{"compound": "hexagonal NiVSi", "space_group": "P-62m", "method": "vdW-DF-C09", "remark": "not the ground state", "DOS near E_F (about ±0.2 eV) [states/eV per atom]": 0.959, "degree of spin polarisation around E_F [%]": 19.62, "maximum local spin moment [Bohr magnetons]": 0.527}
{"compound": "hexagonal CuNaAs", "space_group": "P63/mmc", "method": "WC", "DOS near E_F (about ±0.2 eV) [states/eV per atom]": 0.643}
{"compound": "tetragonal TaZrC2", "space_group": "P4/mmm", "method": "GGA-PBEsol", "DOS near E_F (about ±0.2 eV) [states/eV per atom]": 0.286, "mean Fermi velocity ⟨v_F⟩ [10⁵ m/s]": 7.497}
{"compound": "C40 TaSi2", "space_group": "P6222", "method": "GGA-PBEsol", "DOS near E_F (about ±0.2 eV) [states/eV per atom]": 0.349, "isotropic shear modulus μ (Hill approximation) [GPa]": 152.2, "Young's modulus (Voigt–Reuss–Hill average) [GPa]": 363.1, "energy per atom referenced to the MoSi2-type structure [meV/atom]": -73.66, "Poisson's ratio ν_H in the Hill approximation": 0.193, "longitudinal wave speed c_L in a polycrystal [km s⁻¹]": 6.599, "expt.": "shear modulus 151 GPa (295 K, resonant ultrasound spectroscopy), Young's modulus 337 GPa (293 K), Poisson's ratio 0.19 (295 K, resonant ultrasound spectroscopy)"}
{"compound": "orthorhombic Cu3Co5", "space_group": "Fmm2", "method": "GGA-PBEsol", "DOS near E_F (about ±0.2 eV) [states/eV per atom]": 0.974, "degree of spin polarisation around E_F [%]": -67.42, "maximum local spin moment [Bohr magnetons]": 1.608}
{"compound": "PbSiGe2", "space_group": "P-4m2", "system": "on the lattice of SnSiGe2", "method": "GGA-PBE", "remark": "doubtful", "DOS near E_F (about ±0.2 eV) [states/eV per atom]": 0.084}
{"compound": "hexagonal CuBSi", "space_group": "P63/mmc", "system": "lattice fixed to that of AuBSi", "method": "GGA-PBEsol", "DOS near E_F (about ±0.2 eV) [states/eV per atom]": 0.170}
{"compound": "tetragonal Ni5IrFe2", "space_group": "I4/mmm", "system": "at 4 gigapascals", "method": "GGA-PBE", "remark": "doubtful", "DOS near E_F (about ±0.2 eV) [states/eV per atom]": 0.808}
{"compound": "WMoCo6", "space_group": "P-6m2", "system": "+0.5% biaxial strain in the (0001) plane", "method": "GGA-PBEsol", "DOS near E_F (about ±0.2 eV) [states/eV per atom]": 0.769, "degree of spin polarisation around E_F [%]": -5.97, "maximum local spin moment [Bohr magnetons]": 0.328, "strain energy per atom [meV/atom]": 0.909, "average in-plane stress (tensile positive) [GPa]": 3.015}
{"compound": "AgCuAl", "space_group": "Imm2", "system": "at 3 GPa", "method": "RPBE", "DOS near E_F (about ±0.2 eV) [states/eV per atom]": 0.217, "mean Fermi velocity ⟨v_F⟩ [10⁵ m/s]": 11.18}
{"compound": "rhombohedral Bi", "system": "(0001) in-plane biaxial strain of +0.75%", "method": "GGA-PBEsol", "remark": "doubtful: the k-mesh, or the interpolation on it, may be too coarse", "DOS near E_F (about ±0.2 eV) [states/eV per atom]": 0.045}
{"compound": "HCoSe2", "space_group": "Cmcm", "system": "at 10 GPa", "method": "GGA-PBEsol", "DOS near E_F (about ±0.2 eV) [states/eV per atom]": 0.425}
{"compound": "tetragonal Sn3CuO4", "space_group": "P4mm", "system": "(001) in-plane biaxial strain of -1.6%", "method": "PBEsol+D3(BJ)", "DOS near E_F (about ±0.2 eV) [states/eV per atom]": 0.202}
{"compound": "InBi", "space_group": "Immm", "system": "-1% uniaxial strain along [100]", "method": "GGA-PBE", "DOS near E_F (about ±0.2 eV) [states/eV per atom]": 0.446, "mean Fermi velocity ⟨v_F⟩ [10⁵ m/s]": 11.68}
{"compound": "SrHfZn2", "space_group": "P4/mmm", "system": "-1% uniaxial strain along [001]", "method": "GGA-PBE", "DOS near E_F (about ±0.2 eV) [states/eV per atom]": 0.635, "strain energy per atom [meV/atom]": 0.476, "stress along the uniaxial loading direction (positive for tension) [GPa]": -0.547}
{"compound": "orthorhombic CuO", "space_group": "Cmce", "method": "LDA+U", "remark": "doubtful", "DOS near E_F (about ±0.2 eV) [states/eV per atom]": 0.661}